Simulation summary

compound & symmetry & case & method & remark & result & lab value \\
\hline
Rb3BrI2 & P-3m1 & - & PBEsol & - & formation energy from the elements -1.71 eV atom⁻¹ & - \\
Te$_{4}$Sb$_{3}$AsCl$_{4}$ & Cm, No. 8 & -3% biaxial strain in the (001) plane, other dimensions held & LDA & - & calculated bandgap 0.56 eV & - \\
LuScS$_{2}$F$_{2}$ & Imma, No. 74 & - & HSE06 & - & highest phonon frequency at q = 0 for the cell used in the calculation 415.9 cm^-1; excess enthalpy over a mechanical mixture of P4/nmm ScSF and P4/nmm LuSF 15.75 meV atom⁻¹ & - \\
ZrTiSe$_{4}$ & C2/m, No. 12 & - & HSE06 & - & calculated lowest direct band-gap energy E$_{dir}$ 0.458 eV & - \\
CaAgInSi2 & I-4m2 & - & HSE06 & - & V/N 21.0 Å³ per atom & - \\
LaPd4Ag2 & I4/mmm & - & r2SCAN & - & ρ$_{ab}$ (phonon-limited, 300 K) 19.19 μΩ·cm; c-axis resistivity due to electron-phonon scattering at 300 K 21.83 μΩ·cm; electron-phonon coupling parameter 0.312; electron mean free path at 300 K 10.59 nm & - \\
Ag6AsPS8 & Pm & -2.4% uniaxial strain along [100], other dimensions held & PBEsol & - & strain energy per atom 2.564 meV atom⁻¹; uniaxial normal stress (compression negative) -1.144 GPa & - \\
Hf2Ru6C & Fm-3m & - & PBEsol & - & lowest zone-center optical phonon frequency (negative if imaginary) 98.39 cm^-1; electron-phonon coupling parameter 0.511; electron mean free path at 300 K 5.018 nm & - \\
HfPt$_{3}$ & Pm$\bar{3}$m, No. 221 & on the lattice of VPt3 & PBEsol & - & calculated bandgap 0.00 eV & - \\
Ba3Au2Zn2As4 & P-3m1 & +3% uniaxial strain along [1-100], other dimensions held & SevenNet-l3i5 (machine-learned potential) & - & lowest zone-center optical phonon frequency (negative if imaginary) 27.06 cm^-1 & - \\
Mg2Cd2HgTe5 & Imm2 & - & MACE-MPA-0 (machine-learned potential) & - & formation energy from the elements -0.59 eV atom⁻¹ & - \\
chalcopyrite CdGeP2 & I-42d & - & r2SCAN & - & a-axis length 5.760 Å; c-axis lattice parameter 10.83 Å; mass density 4.565 g/cm³; average nearest-neighbor distance 2.394 Å; average bond length from P to its 4 closest atoms 2.450 Å & a = 5.741, c = 10.775 Å, density = 4.66 g/cm³ (298 K, X-ray) \\
Rb2AgRhH6 & P-3m1 & -3% biaxial strain in the (0001) plane & PET-MAD-S 1.6 (machine-learned potential) & - & V/N 15.5 Å³ per atom & - \\
La$_{2}$GaAl$_{2}$Ge & P$\bar{6}$m2, No. 187 & - & r2SCAN & - & formation energy from the elements -0.75 eV atom⁻¹ & - \\
InGa$_{3}$N$_{4}$ & Pm, No. 6 & - & PBEsol & doubtful & mean clamped-ion dielectric constant 6.686; long-wavelength refractive index n$_{∞}$ averaged over polarisation directions 2.586 & - \\
SrMgZrPt$_{2}$ & I$\bar{4}$m2, No. 119 & - & optB86b-vdW & - & formation energy from the elements -0.81 eV atom⁻¹ & - \\